First-principles data

Co4PdZn5 (space group P21) by DFT (r2SCAN) => bulk modulus 147 GPa
CuNi2Li6N3 (space group C2/m) by DFT (r2SCAN) => bulk modulus 82 GPa
Fe3CoSi4 (space group R3) by DFT (r2SCAN) => bulk modulus 224 GPa
Mg2V2Rh5Al (space group R-3m) by DFT (r2SCAN) => bulk modulus 181 GPa
Ni3Co3C (space group P31m) by DFT (PBEsol) => bulk modulus 231 GPa
Ti7Fe16O32 (space group P-4) by r2SCAN+U => bulk modulus 146 GPa
L10 PtCo by DFT (r2SCAN) => bulk modulus 230 GPa
Hf2Ni9Sn (space group P-3m1) by DFT (PBEsol) => bulk modulus 198 GPa
Fe7Nb4Ge (space group P-3m1) by DFT (r2SCAN) => bulk modulus 173 GPa
NiMn3BaAs3 (space group P4/nmm) by DFT (r2SCAN) => bulk modulus 60 GPa
CuYSe2 (space group P3m1) by r2SCAN+rVV10 => bulk modulus 71 GPa
Ti6VMn6Fe2Ga2Si (space group C2/m) by DFT (r2SCAN) => bulk modulus 108 GPa
WB4 (space group P6_3/mmc) by DFT (r2SCAN) => bulk modulus 305 GPa; vs measured: WB4 (hexagonal hP10, P63/mmc): bulk modulus 262.5 GPa (single crystal, 295 K, single-crystal X-ray diffraction under pressure to 54 GPa)
B34O9S28 (space group P3) by r2SCAN+rVV10 => bulk modulus 56 GPa
Cu2Y2O5 (space group P2_1/m) by r2SCAN+U => bulk modulus 127 GPa
PtMn3H (space group P-4m2) by DFT (r2SCAN) => bulk modulus 121 GPa
NbMnS2 (space group R3m) by DFT (r2SCAN) => bulk modulus 113 GPa
BeSiN2 (space group P3m1) by DFT (r2SCAN) => bulk modulus 276 GPa
GaLu3C (space group Pm-3m) by DFT (r2SCAN) => bulk modulus 95 GPa
Bi2MnMgCs (space group I-4m2) by DFT (r2SCAN) => bulk modulus 20 GPa
Fe7Nb2Ta3 (space group P-3m1) by DFT (r2SCAN) => bulk modulus 191 GPa
HfSr2S4 (space group P2_1/c) by r2SCAN+rVV10 => bulk modulus 61 GPa
V6MnMg7O14 (space group R-3) by r2SCAN+U => bulk modulus 173 GPa
Mn3P2S7 (space group P3m1) by r2SCAN+rVV10 => bulk modulus 25 GPa
Ti4YN6 (space group Cmcm) by DFT (r2SCAN) => bulk modulus 238 GPa
chalcopyrite ZnGeP2 (space group I-42d) by r2SCAN+rVV10 => bulk modulus 87 GPa; vs measured: bulk modulus 79 GPa (energy-dispersive x-ray diffraction in a diamond anvil cell)
Ca2ZrS4 (space group Pbam) by r2SCAN+rVV10 => bulk modulus 65 GPa
Hg3Tl2Te4 (space group P2_1) by r2SCAN+rVV10 => bulk modulus 25 GPa
Ga3Fe (space group P2/c) by DFT (r2SCAN) => bulk modulus 71 GPa
Be3ZnSe4 (space group P-43m) by DFT (r2SCAN) => bulk modulus 76 GPa
V2HgO6 (space group Pbcn) by r2SCAN+rVV10 => bulk modulus 135 GPa
Mn3Ru (space group Immm) by DFT (r2SCAN) => bulk modulus 128 GPa